Relaxed structures from a DFT study of interstitial Pd in HfZrO4 (Cmmm)

They can include metastable forms and reference structures, such as a clean host or a free molecule. Learned potentials proposed many of the starting structures, and made any amorphous part.

A periodic cell (Hf12O48PdZr12), relaxed in r2SCAN with forces of up to 0.15 eV/Å left:
73
Lattice="6.855 -6.8707 0 -6.855 -6.8707 0 0 0 -9.7154" pbc="T T T"
O 1.262 -3.41 -9.712
O -0.028 -12.428 -8.106
Zr -0.108 -10.321 -8.125
O -3.449 -8.973 -8.103
O 3.432 -8.979 -8.119
O -0.072 -8.207 -8.12
Zr -3.418 -6.869 -8.118
Zr 3.462 -6.859 -8.141
O -0.022 -5.554 -8.129
O -3.473 -4.763 -8.13
O 3.392 -4.751 -8.108
Zr -0.076 -3.438 -8.116
O -0.046 -1.334 -8.105
O 1.301 -10.285 -6.567
O 2.053 -6.904 -6.573
O -1.397 -10.328 -6.456
Hf 3.377 -10.322 -6.517
O -4.77 -6.9 -6.524
O -2.089 -6.864 -6.478
Hf -0.019 -6.866 -6.517
O 4.752 -6.866 -6.469
O -1.406 -3.451 -6.475
O 1.274 -3.411 -6.527
Hf 3.359 -3.417 -6.485
Hf -0.003 -0.022 -6.489
O 0.203 -12.43 -4.93
Zr 0.058 -10.28 -4.915
O -3.496 -8.971 -4.873
O 3.289 -9.013 -4.913
O 0.047 -8.183 -4.901
Zr -3.45 -6.854 -4.887
Zr 3.302 -6.922 -4.922
O -0.003 -5.557 -4.879
O -3.484 -4.758 -4.874
O 3.144 -4.741 -4.931
Zr -0.041 -3.46 -4.892
O 0.023 -1.344 -4.885
Pd 5.083 -5.249 -3.706
Hf 3.389 -10.276 -3.256
O -1.392 -10.081 -3.282
O 4.743 -7.245 -3.284
O -2.085 -6.87 -3.27
Hf -0.021 -6.899 -3.258
O -1.401 -3.439 -3.27
O 1.304 -10.315 -3.245
O -4.745 -6.926 -3.236
O 2.056 -6.864 -3.248
O 1.253 -3.38 -3.236
Hf 3.276 -3.362 -3.225
Hf 0.097 -0.118 -3.218
Zr 3.433 -6.832 -1.665
O 0.146 -12.455 -1.58
Zr -0.037 -10.341 -1.639
O -3.478 -8.961 -1.616
O 3.347 -8.983 -1.625
O -0.004 -8.208 -1.636
Zr -3.396 -6.842 -1.622
O -0.024 -5.566 -1.641
O -3.469 -4.747 -1.645
O 3.205 -4.718 -1.568
Zr -0.087 -3.474 -1.619
O -0.005 -1.356 -1.598
O -1.417 -10.35 -0.057
O 4.783 -6.83 -0.061
O 1.272 -10.284 -0.004
Hf 3.347 -10.282 -0.021
Hf -6.83 -6.88 0
O -4.755 -6.899 -0.003
O -2.07 -6.869 -0.023
Hf 0.024 -6.901 -0.022
O 2.089 -6.904 -0.02
O -1.421 -3.449 -0.023
Hf 3.34 -3.42 0.001

A periodic cell (Hf12O48PdZr12), relaxed in r2SCAN with forces of up to 0.17 eV/Å left:
73
Lattice="6.855 -6.8707 0 -6.855 -6.8707 0 0 0 -9.7154" pbc="T T T"
Hf 0 -13.73 -9.709
O 1.331 -10.356 -9.708
O -1.368 -10.309 -9.712
O -4.783 -6.875 -9.702
O -2.089 -6.868 -9.692
O 4.776 -6.882 -9.711
O 2.076 -6.838 -9.708
Hf -3.441 -3.488 -9.714
O -1.36 -3.451 -9.693
Hf 3.406 -3.462 -9.708
O 1.332 -3.448 -9.704
O -0.011 -12.411 -8.073
Zr -0.032 -10.313 -8.102
O -3.468 -9.018 -8.108
O 3.379 -8.986 -8.147
O 0.03 -8.205 -8.149
Zr -3.452 -6.896 -8.078
Zr 3.444 -6.882 -8.102
O 0 -5.557 -8.063
O -3.44 -4.765 -8.055
O 3.417 -4.781 -8.073
Zr 0.002 -3.424 -8.082
O 0.018 -1.303 -8.106
O -1.361 -10.305 -6.463
O 1.306 -10.222 -6.494
Hf 3.364 -10.22 -6.495
O -2.094 -7.146 -6.539
Hf 0.049 -6.977 -6.503
O 2.104 -6.972 -6.495
O -4.791 -6.902 -6.465
O 4.767 -6.886 -6.462
Hf 6.835 -6.87 -6.476
Hf 3.424 -3.451 -6.48
O 1.343 -3.415 -6.472
O -1.359 -3.191 -6.527
Pd -1.693 -5.197 -5.442
O -0.005 -12.408 -4.853
O 3.414 -4.781 -4.853
O -3.705 -4.741 -4.852
Zr 0.004 -10.315 -4.844
O -3.486 -9.036 -4.83
O 3.433 -8.983 -4.834
O -0.021 -8.205 -4.837
Zr -3.508 -6.989 -4.817
Zr 3.399 -6.873 -4.84
O 0.306 -5.566 -4.831
Zr 0.063 -3.339 -4.818
O 0.035 -1.282 -4.83
Hf -0.025 -13.706 -3.208
O -1.354 -10.311 -3.233
O 1.33 -10.271 -3.211
Hf 3.419 -10.305 -3.228
O -2.107 -7.006 -3.175
O -4.796 -6.897 -3.199
Hf -0.016 -6.88 -3.235
O 2.081 -6.928 -3.207
O 4.761 -6.876 -3.232
Hf 3.429 -3.483 -3.208
O 1.351 -3.408 -3.192
O -1.344 -3.322 -3.184
O -0.01 -12.397 -1.609
Zr -0.007 -10.279 -1.607
O -3.444 -9.021 -1.596
O 3.394 -9.012 -1.591
O 0.018 -8.18 -1.596
Zr -3.425 -6.907 -1.593
Zr 3.412 -6.91 -1.606
O -0.035 -5.535 -1.639
O -3.412 -4.785 -1.638
O 3.417 -4.792 -1.61
Zr -0.023 -3.412 -1.599
O -0.006 -1.299 -1.598
Hf -0.007 -6.833 -0.003

A periodic cell (Hf12O48PdZr12, charge -1, atomic moments summing to 0.8 μB), relaxed in r2SCAN with forces of up to 0.12 eV/Å left:
73
Lattice="6.855 -6.8707 0 -6.855 -6.8707 0 0 0 -9.7154" pbc="T T T"
Hf -3.379 -10.277 -9.71
O -2.088 -6.895 -9.684
Hf -0.01 -6.829 -9.708
Hf -3.385 -3.476 -9.709
O -1.311 -3.42 -9.688
Hf -0.024 -0.027 -9.701
O 0.335 -12.423 -8.07
Pd -1.653 -12.04 -8.06
Zr 0.123 -10.157 -8.071
O 3.406 -9.074 -8.072
O -3.425 -8.994 -8.073
O 0.045 -8.11 -8.073
Zr 3.367 -7.021 -8.075
Zr -3.473 -6.887 -8.073
O 0.004 -5.514 -8.071
O -3.408 -4.797 -8.072
O 3.198 -4.765 -8.071
Zr 0.067 -3.423 -8.072
O 0.024 -1.323 -8.071
O -2.088 -6.895 -6.46
O -1.313 -3.419 -6.456
Hf -3.382 -10.274 -6.434
O 1.393 -10.285 -6.418
O -1.314 -10.02 -6.352
O -4.766 -6.941 -6.421
O 2.063 -6.887 -6.431
Hf -0.012 -6.835 -6.436
Hf -3.386 -3.478 -6.436
O 1.37 -3.388 -6.427
Hf -0.018 -0.035 -6.439
O 4.766 -7.166 -6.336
O -0.035 -12.398 -4.871
O 3.491 -4.786 -4.873
Zr 0.025 -10.265 -4.836
O -3.457 -9.012 -4.786
O 3.402 -9.046 -4.803
O 0.048 -8.141 -4.806
Zr -3.423 -6.91 -4.829
Zr 3.417 -6.924 -4.835
O -0.011 -5.509 -4.843
O -3.39 -4.805 -4.844
Zr 0.023 -3.403 -4.829
O 0.057 -1.306 -4.789
Hf -0.005 -13.68 -3.214
O -1.326 -10.298 -3.213
O 1.371 -10.333 -3.217
O -2.072 -6.896 -3.213
O 2.077 -6.854 -3.213
O 4.78 -6.883 -3.216
O -4.773 -6.817 -3.214
Hf 0.012 -6.832 -3.214
Hf -3.415 -3.483 -3.214
O 1.373 -3.497 -3.214
Hf 3.458 -3.51 -3.213
O -1.328 -3.42 -3.214
O -0.038 -12.397 -1.556
Zr 0.031 -10.26 -1.594
O -3.458 -9.012 -1.64
O 3.401 -9.047 -1.627
O 0.049 -8.14 -1.621
Zr -3.426 -6.91 -1.599
Zr 3.422 -6.922 -1.596
O -0.012 -5.508 -1.587
O -3.389 -4.805 -1.585
O 3.494 -4.788 -1.555
Zr 0.025 -3.398 -1.602
O 0.059 -1.303 -1.637
O -1.313 -10.029 -0.079
O 4.764 -7.181 -0.094
O 1.394 -10.292 -0.009
O -4.769 -6.937 -0.006
O 2.064 -6.889 -0.003
O 1.369 -3.393 0

A periodic cell (Hf12O48PdZr12, charge -2), relaxed in r2SCAN with forces of up to 0.13 eV/Å left:
73
Lattice="6.855 -6.8707 0 -6.855 -6.8707 0 0 0 -9.7154" pbc="T T T"
O 1.335 -10.37 -9.683
O -1.376 -10.331 -9.694
Hf -6.82 -6.851 -9.693
O -4.754 -6.893 -9.692
O 2.089 -6.85 -9.688
O 4.797 -6.874 -9.683
Hf 0.008 -6.821 -9.698
O -1.324 -3.513 -9.701
O 1.376 -3.47 -9.694
Hf 3.42 -3.498 -9.695
Hf -3.429 -3.465 -9.644
O -0.012 -12.426 -8.054
Zr -0.034 -10.299 -8.075
O -3.401 -9.035 -8.087
O 3.46 -9.018 -8.057
O -0.04 -8.186 -8.142
Zr 3.431 -6.95 -8.069
Zr -3.383 -6.92 -8.091
O 3.45 -4.802 -8.054
Zr 0.035 -3.447 -8.079
O 0.026 -1.318 -8.119
O -0.011 -5.567 -8.028
O -3.382 -4.813 -8.012
O 1.377 -10.101 -6.646
O -1.313 -3.239 -6.588
O -2.095 -7.029 -6.487
Hf -0.019 -6.976 -6.456
O -4.814 -6.901 -6.545
O 2.084 -6.943 -6.487
Hf 6.807 -6.916 -6.479
O 1.376 -3.453 -6.463
O -1.283 -10.361 -6.404
Hf -3.364 -10.335 -6.443
O 4.755 -6.904 -6.444
Hf -3.376 -3.547 -6.345
Zr 0.358 -10.464 -4.864
O -3.457 -8.99 -4.853
O 0.073 -8.279 -4.852
Zr -3.622 -6.863 -4.878
O 0.241 -5.644 -4.863
O -4.495 -4.578 -4.869
Zr -0.051 -3.45 -4.872
O 0.038 -1.344 -4.858
O -0.08 -12.498 -4.832
O 3.452 -8.982 -4.827
Zr 3.376 -6.89 -4.841
O 3.433 -4.789 -4.828
Pd -1.892 -5.178 -4.169
O -1.304 -10.347 -3.259
Hf -3.374 -10.292 -3.235
Hf 3.384 -10.315 -3.207
O -2.058 -7.152 -3.154
Hf 0.052 -7.054 -3.212
O 2.108 -6.971 -3.174
O -4.809 -6.922 -3.18
O 4.76 -6.921 -3.22
O 1.37 -3.451 -3.241
Hf -0.043 -0.085 -3.208
O 1.327 -10.097 -3.052
O -1.312 -3.133 -3.066
O 0.008 -5.581 -1.662
O -0.008 -12.441 -1.631
Zr -0.068 -10.331 -1.601
O -3.435 -9.023 -1.572
Zr -3.421 -6.876 -1.613
Zr 3.462 -6.918 -1.578
O 3.449 -4.792 -1.622
Zr 0.047 -3.453 -1.619
O 3.447 -8.996 -1.509
O 0 -8.209 -1.514
O -3.481 -4.783 -1.544
O 0.055 -1.316 -1.543
O -2.071 -6.855 -0.001

A periodic cell (Hf12O48PdZr12), relaxed in r2SCAN with forces of up to 0.15 eV/Å left:
73
Lattice="6.855 -6.8707 0 -6.855 -6.8707 0 0 0 -9.7154" pbc="T T T"
O -3.459 -9.006 -8.153
O 0.026 -1.3 -8.154
O -0.052 -12.394 -8.068
Zr -0.005 -10.264 -8.111
O 3.404 -9.029 -8.129
O 0.014 -8.147 -8.126
Zr -3.433 -6.903 -8.115
Zr 3.422 -6.911 -8.108
O -0.015 -5.511 -8.099
O -3.42 -4.793 -8.099
O 3.467 -4.782 -8.068
Zr -0.003 -3.401 -8.117
Hf -3.411 -10.265 -6.51
O 1.369 -10.277 -6.514
O -1.319 -10.059 -6.535
O 4.737 -7.13 -6.54
O -4.786 -6.936 -6.517
O -2.102 -6.882 -6.478
O 2.051 -6.894 -6.508
Hf -0.039 -6.824 -6.509
Hf -3.395 -3.478 -6.51
O -1.333 -3.419 -6.479
O 1.349 -3.374 -6.516
Hf -0.027 -0.038 -6.509
O 0.287 -12.412 -4.877
Pd -1.705 -12.021 -4.91
Zr 0.134 -10.144 -4.866
O 3.349 -9.056 -4.867
O -3.428 -8.992 -4.869
O 0.068 -8.118 -4.867
Zr 3.296 -7.027 -4.863
Zr -3.494 -6.883 -4.87
O -0.005 -5.516 -4.869
O -3.433 -4.787 -4.87
O 3.151 -4.766 -4.872
Zr 0.056 -3.42 -4.869
O -0.01 -1.313 -4.867
O -2.104 -6.884 -3.261
O -1.334 -3.422 -3.26
Hf -3.404 -10.274 -3.234
O 1.369 -10.281 -3.222
O -1.318 -10.057 -3.199
O 4.734 -7.117 -3.196
O -4.789 -6.928 -3.224
O 2.048 -6.894 -3.225
Hf 6.823 -6.897 -3.236
Hf -0.042 -6.821 -3.227
Hf -3.395 -3.482 -3.228
O 1.353 -3.378 -3.226
O -0.052 -12.39 -1.671
O 3.472 -4.784 -1.673
Zr -0.008 -10.263 -1.627
O -3.462 -9.008 -1.592
O 3.402 -9.03 -1.611
O 0.013 -8.145 -1.611
Zr -3.437 -6.905 -1.625
Zr 3.422 -6.913 -1.624
O -0.016 -5.51 -1.637
O -3.421 -4.795 -1.639
Zr 0 -3.398 -1.626
O 0.023 -1.296 -1.594
Hf -0.011 -13.672 -0.014
O -1.349 -10.301 -0.011
O 1.346 -10.314 -0.01
O -2.087 -6.881 -0.013
O 2.07 -6.863 -0.01
O 4.766 -6.874 -0.009
O -4.787 -6.822 -0.011
Hf 0.001 -6.836 -0.011
Hf -3.44 -3.469 -0.012
O 1.35 -3.483 -0.013
Hf 3.428 -3.505 -0.014
O -1.35 -3.424 -0.014

A periodic cell (Hf12O48PdZr12, charge +1, atomic moments summing to 1 μB), relaxed in r2SCAN with forces of up to 0.14 eV/Å left:
73
Lattice="6.855 -6.8707 0 -6.855 -6.8707 0 0 0 -9.7154" pbc="T T T"
O 2.084 -6.874 -9.708
O 4.776 -6.855 -9.713
O -0.029 -12.406 -8.074
Zr -0.028 -10.285 -8.129
O -3.44 -8.993 -8.145
O 3.462 -8.994 -8.099
O -0.014 -8.17 -8.12
Zr -3.409 -6.884 -8.122
Zr 3.439 -6.88 -8.1
O -0.018 -5.53 -8.115
O -3.421 -4.777 -8.117
O 3.458 -4.762 -8.072
Zr -0.007 -3.424 -8.121
O -0.012 -1.307 -8.132
O 1.386 -10.286 -6.564
Hf -3.425 -10.243 -6.513
O -1.307 -10.137 -6.495
O -4.771 -6.928 -6.521
O -2.099 -6.876 -6.47
O 2.042 -6.909 -6.535
Hf -0.047 -6.829 -6.518
Hf -3.38 -3.49 -6.514
O -1.33 -3.435 -6.473
O 1.348 -3.368 -6.521
Hf 0.027 -0.047 -6.515
O 4.748 -6.892 -6.418
O 0.29 -12.408 -4.865
Zr 0.228 -10.146 -4.896
O -3.427 -8.988 -4.863
O 3.326 -9.049 -4.878
O 0.093 -8.126 -4.861
Zr -3.486 -6.877 -4.864
O 0.01 -5.524 -4.875
Pd 5.137 -5.152 -4.879
O -3.446 -4.78 -4.865
O 3.129 -4.767 -4.877
Zr 0.051 -3.428 -4.875
O -0.01 -1.317 -4.876
Zr 3.193 -7.029 -4.841
O -1.329 -10.286 -3.322
O -2.106 -6.869 -3.266
O -1.336 -3.429 -3.27
Hf -3.462 -10.259 -3.225
O 1.377 -10.267 -3.203
O 4.726 -7.038 -3.243
O -4.784 -6.935 -3.219
O 2.033 -6.889 -3.175
Hf -0.056 -6.814 -3.225
Hf -3.388 -3.476 -3.221
O 1.335 -3.378 -3.22
Hf -0.012 -0.059 -3.228
O -0.04 -12.413 -1.668
O 3.448 -4.77 -1.665
Zr -0.021 -10.295 -1.639
O -3.424 -8.998 -1.609
O 3.433 -9.005 -1.62
O -0.044 -8.181 -1.641
Zr -3.43 -6.881 -1.619
Zr 3.447 -6.891 -1.61
O -0.016 -5.527 -1.623
O -3.417 -4.775 -1.625
Zr -0.026 -3.42 -1.618
O 0.004 -1.312 -1.596
Hf 0.003 -13.689 -0.011
O -1.358 -10.321 -0.026
O 1.334 -10.302 -0.032
Hf 3.411 -10.303 -0.009
O -2.08 -6.88 -0.016
Hf 0.007 -6.872 -0.015
O -4.779 -6.844 -0.009
O 1.343 -3.46 -0.015
Hf 3.416 -3.487 -0.014
O -1.356 -3.424 -0.009

A periodic cell (Hf12O48PdZr12, charge +4), relaxed in r2SCAN with forces of up to 0.20 eV/Å left:
73
Lattice="6.855 -6.8707 0 -6.855 -6.8707 0 0 0 -9.7154" pbc="T T T"
O -1.309 -10.297 -9.656
O 2.003 -6.985 -9.661
O -2.143 -6.88 -9.656
O 1.399 -3.327 -9.661
O 0.029 -5.505 -8.183
O 3.377 -4.805 -8.18
O 0.033 -12.439 -8.095
Zr 0.139 -10.425 -8.128
O 3.47 -8.999 -8.074
Zr 3.451 -6.936 -8.12
Zr -3.589 -6.756 -8.132
O -3.488 -4.74 -8.095
Zr -0.049 -3.372 -8.122
O -0.065 -1.31 -8.074
O -3.202 -8.981 -7.833
O -0.248 -8.197 -7.825
O -1.358 -10.529 -6.462
O 1.364 -10.283 -6.46
Pd -1.726 -8.59 -6.463
O -4.818 -6.897 -6.461
Hf 6.805 -6.89 -6.462
O 2.109 -6.774 -6.461
O 4.746 -6.807 -6.461
O -2.091 -6.651 -6.461
Hf 0.151 -6.505 -6.463
Hf 3.253 -3.8 -6.46
O -1.344 -3.506 -6.462
O 1.292 -3.544 -6.462
Hf -3.401 -3.42 -6.462
O -3.205 -8.981 -5.101
O -0.25 -8.196 -5.095
O 0.034 -12.438 -4.829
Zr 0.137 -10.423 -4.794
O 3.471 -8.999 -4.848
Zr 3.451 -6.937 -4.801
Zr -3.593 -6.758 -4.8
O -3.485 -4.742 -4.829
Zr -0.049 -3.371 -4.803
O -0.064 -1.309 -4.849
O 0.027 -5.504 -4.742
O 3.376 -4.803 -4.742
O -1.31 -10.3 -3.266
O 2.002 -6.98 -3.263
O -2.144 -6.881 -3.27
O 1.401 -3.325 -3.263
Hf -3.371 -10.309 -3.187
O 1.369 -10.245 -3.204
O -4.82 -6.933 -3.205
Hf -0.082 -6.875 -3.199
O 4.723 -6.861 -3.179
Hf 6.785 -6.888 -3.189
Hf -3.382 -3.424 -3.19
O -1.319 -3.446 -3.18
O -0.01 -12.414 -1.603
Zr -0.021 -10.303 -1.604
O -3.36 -8.983 -1.603
O 3.44 -8.976 -1.605
O -0.092 -8.195 -1.605
Zr -3.433 -6.875 -1.612
Zr 3.301 -6.896 -1.603
O -0.015 -5.583 -1.606
O -3.441 -4.765 -1.603
O 3.415 -4.726 -1.603
Zr 0.101 -3.413 -1.606
O -0.037 -1.333 -1.604
Hf -3.371 -10.305 -0.01
O 1.368 -10.242 -0.004
O -4.82 -6.935 -0.007
Hf -0.078 -6.872 -0.017
O 4.721 -6.863 -0.029
Hf 6.784 -6.888 -0.018
Hf -3.381 -3.421 -0.017
O -1.318 -3.446 -0.029

A periodic cell (Hf12O48PdZr12, charge +3, atomic moments summing to 0.9 μB), relaxed in r2SCAN with forces of up to 0.15 eV/Å left:
73
Lattice="6.855 -6.8707 0 -6.855 -6.8707 0 0 0 -9.7154" pbc="T T T"
O -1.363 -10.407 -9.656
Hf 0.056 -6.869 -9.71
O -2.027 -6.807 -9.66
O 4.81 -6.848 -9.71
O -1.344 -3.485 -9.713
Hf 3.41 -3.469 -9.7
O 2.129 -6.868 -9.646
O 1.339 -3.468 -9.646
O -3.369 -8.955 -8.156
O -0.018 -8.257 -8.164
O 0.045 -12.451 -8.06
Zr 0.068 -10.38 -8.102
O 3.485 -9.006 -8.083
Zr 3.565 -6.962 -8.11
Zr -3.458 -6.831 -8.104
O -3.43 -4.76 -8.058
Zr -0.1 -3.38 -8.112
O -0.021 -1.332 -8.081
O 0.127 -5.583 -7.896
O 3.315 -4.756 -7.883
Hf -0.154 -7.205 -6.463
O -4.76 -6.926 -6.451
O 1.372 -10.284 -6.45
O -1.265 -10.208 -6.448
Hf -3.238 -10.001 -6.445
O 2.084 -7.104 -6.446
O -2.124 -6.999 -6.449
Hf -6.818 -6.886 -6.449
O 4.806 -6.874 -6.45
Pd 1.736 -5.168 -6.44
O -1.339 -3.462 -6.447
Hf -3.424 -3.447 -6.448
O 1.384 -3.232 -6.446
O 0.154 -5.575 -5
O 3.342 -4.749 -4.986
O 0.043 -12.445 -4.838
Zr 0.072 -10.372 -4.794
O 3.487 -9.006 -4.814
Zr 3.566 -6.957 -4.782
Zr -3.459 -6.829 -4.796
O -3.434 -4.758 -4.838
Zr -0.099 -3.371 -4.782
O -0.017 -1.327 -4.814
O -3.373 -8.952 -4.736
O -0.016 -8.249 -4.747
O -1.36 -10.398 -3.238
O 1.349 -10.32 -3.173
Hf -6.802 -6.868 -3.181
O -4.737 -6.886 -3.174
Hf 0.056 -6.864 -3.207
O 2.131 -6.869 -3.25
O 4.812 -6.852 -3.183
O -2.027 -6.801 -3.242
Hf -3.44 -3.464 -3.182
O -1.344 -3.486 -3.184
O 1.339 -3.465 -3.249
Hf 3.412 -3.472 -3.196
O 0.029 -12.424 -1.589
Zr -0.061 -10.321 -1.59
O -3.405 -9.028 -1.584
O 3.443 -8.996 -1.589
O 0.017 -8.178 -1.598
Zr -3.325 -6.888 -1.594
Zr 3.413 -6.888 -1.589
O 0.069 -5.555 -1.593
O -3.417 -4.784 -1.591
O 3.398 -4.782 -1.589
Zr 0.055 -3.449 -1.59
O 0.023 -1.342 -1.592
O 1.349 -10.32 -0.007
Hf -6.802 -6.876 -0.001
O -4.737 -6.889 -0.009
Hf -3.442 -3.467 0

A periodic cell (Hf12O48PdZr12, charge +2), relaxed in r2SCAN with forces of up to 0.14 eV/Å left:
73
Lattice="6.855 -6.8707 0 -6.855 -6.8707 0 0 0 -9.7154" pbc="T T T"
O 1.28 -10.436 -9.708
O -1.355 -10.348 -9.682
O -2.059 -6.878 -9.707
Hf 0.002 -6.877 -9.708
O 2.084 -6.9 -9.71
O -4.696 -6.792 -9.681
O 4.802 -6.658 -9.694
O -1.365 -3.693 -9.692
O 1.354 -3.455 -9.678
Hf 3.44 -3.481 -9.68
Pd -1.709 -1.739 -9.696
Hf -3.591 -3.715 -9.623
O -0.17 -1.36 -8.299
O 3.244 -9.067 -8.052
O -3.407 -9.035 -8.076
O 0.015 -8.211 -8.087
Zr -3.359 -6.961 -8.053
O 0.035 -5.592 -8.059
O 3.378 -4.796 -8.057
O 0.061 -12.422 -8.048
Zr -0.03 -10.293 -8.036
Zr 3.324 -6.904 -8.039
O -3.432 -4.842 -7.973
Zr 0.088 -3.553 -8.031
O -4.788 -6.977 -6.495
O 4.765 -6.935 -6.505
O -1.343 -3.435 -6.494
Hf -0.014 -0.016 -6.471
O -1.344 -10.323 -6.436
O 1.338 -10.335 -6.432
Hf 3.418 -10.308 -6.422
O -2.067 -6.904 -6.439
Hf 0.001 -6.922 -6.43
O 2.083 -6.887 -6.414
Hf 3.445 -3.482 -6.438
O 1.348 -3.432 -6.437
O 0 -12.46 -4.894
Zr -3.456 -6.898 -4.853
O -0.02 -1.351 -4.87
Zr 0.038 -10.331 -4.822
O -3.423 -9.005 -4.843
O 3.461 -9.007 -4.804
O 0.008 -8.222 -4.831
Zr 3.491 -6.901 -4.837
O -0.012 -5.563 -4.846
O -3.415 -4.767 -4.78
O 3.452 -4.793 -4.828
Zr -0.051 -3.456 -4.84
O 1.357 -3.468 -3.259
Hf 0.02 -0.05 -3.253
Hf -3.413 -10.305 -3.244
O -1.348 -10.323 -3.233
O 1.373 -10.25 -3.181
O -4.753 -6.893 -3.241
O -2.071 -6.902 -3.238
Hf -0.003 -6.877 -3.238
O 2.094 -6.923 -3.237
O 4.782 -6.92 -3.18
Hf -3.403 -3.471 -3.202
O -1.324 -3.422 -3.169
O 0.019 -12.386 -1.702
Zr -0.053 -10.267 -1.621
O -3.43 -9.016 -1.587
O -0.006 -8.191 -1.597
Zr -3.383 -6.935 -1.638
Zr 3.353 -6.802 -1.641
O 0.062 -5.559 -1.615
O -3.475 -4.806 -1.625
O 3.402 -4.763 -1.614
Zr 0.118 -3.453 -1.636
O 0.191 -1.289 -1.621
O 3.609 -8.994 -1.374
Hf 0.18 -13.512 -0.05

A periodic cell (Hf12O48PdZr12, charge +1, atomic moments summing to 1 μB), relaxed in r2SCAN with forces of up to 0.13 eV/Å left:
73
Lattice="6.855 -6.8707 0 -6.855 -6.8707 0 0 0 -9.7154" pbc="T T T"
O -1.343 -10.303 -9.698
O -2.111 -6.94 -9.659
O 4.748 -6.879 -9.698
O -1.325 -3.268 -9.705
Pd -1.744 -5.151 -8.233
O -0.002 -12.398 -8.1
Zr 0.038 -10.305 -8.097
O -3.531 -9.048 -8.092
O 3.418 -8.987 -8.084
O -0.014 -8.191 -8.093
Zr -3.662 -7.03 -8.063
Zr 3.368 -6.876 -8.088
O 0.272 -5.542 -8.107
O -3.754 -4.761 -8.111
O 3.404 -4.781 -8.092
Zr 0.217 -3.278 -8.103
O 0.076 -1.26 -8.082
O -1.343 -10.302 -6.491
O -2.126 -7.005 -6.471
Hf -0.014 -6.925 -6.451
O 4.741 -6.871 -6.486
O -1.34 -3.415 -6.538
O 1.326 -10.253 -6.444
Hf 3.388 -10.263 -6.448
O -4.83 -6.897 -6.404
O 2.064 -6.926 -6.448
Hf 6.792 -6.815 -6.45
Hf 3.46 -3.484 -6.445
O 1.369 -3.402 -6.422
O -0.048 -5.541 -4.889
O -3.416 -4.773 -4.888
Zr -0.038 -3.423 -4.859
O -0.053 -1.309 -4.862
O -0.024 -12.398 -4.846
Zr -0.027 -10.291 -4.841
O -3.426 -9.007 -4.847
O 3.418 -9.001 -4.835
O -0.006 -8.179 -4.827
Zr -3.415 -6.894 -4.842
Zr 3.413 -6.885 -4.843
O 3.426 -4.78 -4.848
O -1.37 -10.3 -3.238
O 1.333 -10.334 -3.237
O -4.778 -6.875 -3.221
O -2.091 -6.855 -3.223
O 4.767 -6.877 -3.242
Hf -0.01 -6.817 -3.235
O 2.065 -6.845 -3.234
Hf -3.449 -3.488 -3.238
O -1.367 -3.454 -3.242
O 1.318 -3.434 -3.249
Hf 3.397 -3.434 -3.236
Hf -0.004 -0.003 -3.239
O 3.405 -8.99 -1.661
O -0.017 -8.184 -1.653
O -0.025 -12.403 -1.62
Zr -0.026 -10.3 -1.634
O -3.407 -8.999 -1.614
Zr -3.433 -6.885 -1.609
Zr 3.437 -6.881 -1.635
O -0.037 -5.54 -1.579
O -3.411 -4.762 -1.577
O 3.424 -4.777 -1.621
Zr -0.036 -3.416 -1.624
O -0.028 -1.302 -1.628
O 1.374 -3.408 -0.06
O 1.326 -10.225 -0.035
Hf 3.394 -10.228 -0.027
O -4.82 -6.915 -0.037
Hf 0.03 -6.942 -0.029
O 2.083 -6.942 -0.03
Hf 6.801 -6.836 -0.023
Hf 3.461 -3.484 -0.02

A periodic cell (Hf12O48PdZr12, charge +1, atomic moments summing to 1 μB), relaxed in r2SCAN with forces of up to 0.13 eV/Å left:
73
Lattice="6.855 -6.8707 0 -6.855 -6.8707 0 0 0 -9.7154" pbc="T T T"
O 1.282 -10.374 -9.667
O -4.799 -6.887 -9.683
O 2.071 -6.828 -9.673
O 1.294 -3.445 -9.683
O -0.145 -12.497 -8.1
Zr -0.264 -10.482 -8.099
O -3.45 -8.983 -8.074
O 3.687 -9.005 -8.067
Zr -3.424 -6.893 -8.085
Zr 3.605 -6.734 -8.105
O -0.04 -5.56 -8.107
O -3.464 -4.779 -8.101
O 3.495 -4.713 -8.101
Zr -0.083 -3.445 -8.087
O -0.054 -1.357 -8.072
O -0.325 -8.203 -8.039
Pd 1.679 -8.614 -7.871
O 1.279 -10.481 -6.494
O -4.803 -6.873 -6.482
O 2.069 -6.74 -6.501
O 1.297 -3.471 -6.485
O -1.42 -10.359 -6.413
O 4.767 -6.857 -6.417
O -2.137 -6.787 -6.427
Hf -0.084 -6.784 -6.434
Hf -3.424 -3.556 -6.433
O -1.372 -3.551 -6.427
Hf 3.351 -3.427 -6.439
Hf -0.003 -0.038 -6.436
Zr -0.014 -10.328 -4.851
O 3.355 -9.003 -4.895
O -0.006 -8.207 -4.896
Zr 3.368 -6.879 -4.853
O -0.028 -12.447 -4.834
O -3.479 -8.989 -4.849
Zr -3.492 -6.889 -4.827
O -0.049 -5.564 -4.79
O -3.456 -4.775 -4.793
O 3.372 -4.764 -4.837
Zr -0.008 -3.449 -4.829
O -0.027 -1.352 -4.848
O -1.369 -10.316 -3.228
O 1.319 -10.301 -3.233
Hf 3.401 -10.268 -3.228
O -4.824 -6.881 -3.224
O -2.124 -6.925 -3.224
Hf -0.048 -6.941 -3.227
O 2.032 -6.907 -3.234
O 4.721 -6.893 -3.23
Hf 6.795 -6.882 -3.225
O 1.32 -3.457 -3.224
Hf 3.41 -3.455 -3.225
O -1.379 -3.413 -3.224
O -0.008 -12.452 -1.603
Zr -0.003 -10.336 -1.618
O -3.481 -8.98 -1.619
O 3.36 -8.99 -1.577
O -0.005 -8.221 -1.58
Zr -3.476 -6.869 -1.619
Zr 3.355 -6.873 -1.62
O -0.039 -5.581 -1.625
O -3.463 -4.759 -1.629
O 3.361 -4.757 -1.606
Zr -0.028 -3.473 -1.619
O -0.026 -1.36 -1.619
O -1.419 -10.34 -0.055
O 4.772 -6.863 -0.059
O -2.12 -6.856 -0.018
Hf -0.053 -6.849 -0.008
Hf -3.451 -3.49 -0.008
O -1.382 -3.49 -0.022
Hf 3.346 -3.395 -0.019
Hf 0.003 -0.079 -0.018
